Compound	Symmetry	System	Functional	Calculated smallest direct gap [eV]	experiment
GeSb2Se4	R3m	sheet, 1 ML	HSE03	0.555	-
Cs2HfCl6	Fm-3m	(111) surface, 17.9 Å film	HSE06@PBE	5.822	bulk Cs2HfCl6 (Fm-3m): optical gap = 5.6 eV (powder, photoluminescence excitation maximum of the intrinsic 375 nm emission)
Mg3O4Zn(010) surface	C2/m	film thickness 7.5 Å	PBE	1.289	-
CdInAlO4	R3m	(11-20) surface, 5.0 Å film	HSE06	2.242	-